DFT results

crystal	symmetry	system	theory	remark	result	experiment
O1-NiO2	P-3m1	-1.6% uniaxial strain along [1-100]	r²SCAN+D3(BJ)	doubtful	average electron effective mass 0.84 m₀	-
W3Co2Al3 intermetallic	P-62m, hexagonal	+1.2% biaxial strain parallel to (11-20)	EAM (force field)	doubtful: the cells may differ in a second way, such as a distortion that only some of them made, so their differences needn't come from the stated change	E(ε) − E(0) -78.37 meV per atom; avg. in-plane stress (+ = tension) 1.855 GPa	-
SrMgAg2Ga2	P-3m1	-	HSE06	-	calculated band gap E_g 0.00 eV	-
Cs2RbNbOF5	I4mm, tetragonal	+1% biaxial strain parallel to (100)	PBEsol	-	volume 20.6 Å³ per atom	-
lead mercury tin sulfide PbHg2SnS4	Pmmm, orthorhombic	-	r2SCAN	doubtful	enthalpy of formation -0.29 eV/atom	-
WPd6Ga intermetallic	P4/mmm, tetragonal	-1% biaxial strain parallel to (100)	PBEsol	-	volume 14.4 Å³ per atom	-
magnesium scandium silicide MgScSi6	P4/mmm, tetragonal	-	LAK	-	average DOS within approximately ±0.2 eV of the Fermi level 0.332 states/eV per atom	-
Ta3Nb2Fe	Cmmm	spins ferromagnetic	HISS	-	magnetic moment 0.16 μ_B/atom	-
bismuth bromide BiBr3	P21/c, monoclinic	uniaxial [010] strain of +0.5%	rev-vdW-DF2	-	calculated lowest direct band-gap energy E_dir 2.600 eV	-
Mo2WCo5Ni4 intermetallic	Pmm2, orthorhombic	pressure: 2 GPa	vdW-DF-C09	-	calculated band gap E_g 0.00 eV	-
C4H5BrClN3	P-1	-	HISS	-	calculated band gap E_g 3.92 eV	-
Rb2NaNF6	Fm-3m, cubic	-	SCAN+rVV10	doubtful	direction-averaged hole mass m_h (harmonic mean) 6.771 m₀	-
NaAgCdSeS	P3m1, trigonal	uniaxial [1-100] strain of -1.5%	vdW-DF2	-	volume 25.7 Å³ per atom	-
orthorhombic ZnGeN2	Pna21, orthorhombic	uniaxial [100] strain of +2.25%	HSE06	-	calculated lowest direct band-gap energy E_dir 3.176 eV	unstrained ZnGeN2 (Pna21): band gap = 3.2 eV (powder, diffuse reflectance at room temperature)
barium silver nickel antimonide Ba2AgNiSb2	P-6m2, hexagonal	-	r2SCAN	without LO-TO splitting	ω_max(Γ) 179 cm-1	-
tetragonal BiFeO3	-	uniaxial [110] strain of +2.4%	HSE06	-	magnetic moment 0.00 μ_B/atom	BiFeO3 (perovskite): saturation moment per atom = 0.01 μB (in a saturating field, 5 K, weak ferromagnetism of canted antiferromagnet, epitaxial film, SQUID magnetometry)
Co2PtNi3 intermetallic	P3m1, trigonal	-1.2% biaxial strain parallel to (0001)	PBEsol	-	average DOS within approximately ±0.2 eV of the Fermi level 1.204 states/eV per atom; spin polarisation in the vicinity of the Fermi level -72.04 %; highest spin magnetic moment among all atomic sites 1.753 Bohr magnetons; local orbital moment on the most magnetic species 0.078 Bohr magnetons; E(ε) − E(0) 5.586 meV per atom; avg. in-plane stress (+ = tension) -6.451 GPa	-
Co2Pt3	R-3m	-	PBEsol+DMFT	-	largest paramagnetic-state d-shell local moment at long times 1.277 Bohr magnetons; largest instantaneous d-electron local moment 1.801 Bohr magnetons; ratio of the quasiparticle effective mass to the band mass 2.533	-
zirconium palladium oxide ZrPd2O6	P-31m, trigonal	-	r2SCAN	-	elastic Debye temperature θ_D 559.9 K	-
beta-CsPbBr3	-	-	HSE06	-	lattice parameter along the a axis 8.272 Å; length of lattice vector c 6.034 Å; theoretical density 4.663 g cm⁻³; average distance from each atom to its closest neighbor 3.158 Å; d_min(Br–first shell) 3.008 Å; d_max from Br to its first coordination shell 3.017 Å	CsPbBr3 (orthorhombic, Pnma): density = 4.87 g/cm³ (300 K)
Mn5Pt intermetallic	Cmmm, orthorhombic	-	PBEsol	-	volume 11.7 Å³ per atom	-
Nb5Se2	I4/mmm	-	HSE06+D3(BJ)	-	enthalpy of formation -0.57 eV/atom	-
Sr2Ca2Sb2Se	I4/mmm, tetragonal	-	HSE06	-	theoretical density 3.928 g cm⁻³; average distance from each atom to its closest neighbor 2.964 Å; lattice parameter along the a axis 5.324 Å; length of lattice vector c 17.23 Å; average distance from the Sr site to the atoms in its nearest-neighbour shell 3.080 Å	-
cerium hafnium oxide Ce2HfO6	P-3m1, trigonal	uniaxial [0001] strain of -3%	WC	-	calculated lowest direct band-gap energy E_dir 1.708 eV	-